| formula | space group | case | theory | remark | result | expt. |
|---|---|---|---|---|---|---|
| TiYH6 | Fm-3m | - | SCAN+rVV10 | doubtful: it includes the strain energy of another functional's geometry | enthalpy of formation -0.1 eV per atom | - |
| C24H18N6 | P-1 | - | DFT-LDA | - | calculated minimum direct band gap 0.209 eV | - |
| CuAl2-type CuIn2 | - | - | r²SCAN | - | enthalpy of formation 0.0 eV per atom | - |
| Ga2CdSiAs4 | I-42m | - | TASK | - | effective mass of electrons 0.09 m₀ | - |
| PtMnSe4 | C2/m | - | r2SCAN+rVV10 | - | enthalpy of formation -0.5 eV per atom | - |
| TaIrCo4 | F-43m | -0.75% biaxial strain in the (001) plane | DFT-LDA | doubtful | cell volume per atom 11 Å^3/atom | - |
| IrFe4Ti | F-43m | - | rVV10 | - | bulk modulus B0 194 GPa | - |
| Ni3CoMn4 | Fmm2 | - | PBEsol+DMFT | - | largest screened d-shell local moment in the paramagnetic phase 1.853 μ_B; largest instantaneous d-shell magnetic moment 2.672 μ_B; ratio of the quasiparticle effective mass to the band mass 3.017 | - |
| chalcopyrite SnZnSb2 | - | under uniaxial strain of +2.4% in the [110] direction | PET-MAD-S 1.6 (machine-learned potential) | - | cell volume per atom 32 Å^3/atom | - |
| VNi | Pm-3m | - | GGA-PBEsol | doubtful: the cell is unstable against strain in DFT | C11 152.0 GPa; C12 229.5 GPa; C44 80.45 GPa | - |
| HgMgSeTe | Pmn21 | - | SevenNet-l3i5 (machine-learned potential) | without LO-TO splitting | highest Γ-point phonon frequency 266 cm^-1 | - |
| Gd3SbO3 | C2/m | under 5 GPa | r²SCAN | not the ground state | cell volume per atom 18 Å^3/atom | Gd3SbO3 (C2/m) at ambient pressure: volume = 19.30 Å³/atom (293 K, diffraction) |
| PbGe2SeTe2 | I4/mmm | - | DFT-LDA | - | cell volume per atom 26 Å^3/atom | - |
| BaZrP2 | P4/nmm | - | GGA-PBEsol | - | cell volume per atom 28 Å^3/atom | - |
| WO3 | Pbcn | - | GGA-PBEsol | - | effective mass of electrons 0.36 m₀ | WO3 (P21/c): electron mass = 0.9 m_e (298 K, approximate value) |
| Nb3TiB4 | Pmm2 | - | r²SCAN | - | elastic Debye temperature θD 805.1 K | - |
| Mn3Si | Fm-3m | - | GGA-PBEsol | doubtful | cell volume per atom 11 Å^3/atom | volume = 11.67 Å³/atom (diffraction) |
| C6H10N2O4 | Ibam | under 3 GPa | r2SCAN+D4 | - | calculated minimum direct band gap 1.665 eV | - |
| AlCu4Ni2 | R3m | -2.4% biaxial strain in (0001), no Poisson relaxation | GGA-PBEsol | - | mean density of states in a window of roughly ±0.2 eV centred on EF 0.603 states/eV per atom; mean in-plane stress σ∥ (positive = tensile) -10.97 GPa | - |
| Cr4LaSe8 | R-3m | antiferromagnetic order between adjacent (10-10) planes | LAK | doubtful: it includes the strain energy of another functional's geometry | ΔE vs. ferromagnetic start 62.60 meV per Cr atom | - |
| SnCa2GeO6 | I4/m | in the Ca2TiGeO6 lattice | r²SCAN | - | median of the energy distribution of optical transitions 10.27 eV | - |
| Hf3SSe3Te2 | Cm | - | GGA-PBEsol | - | mean density of states in a window of roughly ±0.2 eV centred on EF 0.104 states/eV per atom | - |
| MnRh5 | P4/mmm | - | SevenNet-0 (machine-learned potential) | doubtful: it relaxed to a cell whose proportions differ from the given one's by over 8% | G_VRH 67.00 GPa; Young's modulus E in the Hill approximation 181.0 GPa; C11 276.2 GPa; C12 122.6 GPa; C13 199.9 GPa; C33 239.5 GPa | - |
| Pt2Ta3 | I4/mmm | - | GGA-PBEsol | - | enthalpy of formation -0.5 eV per atom | - |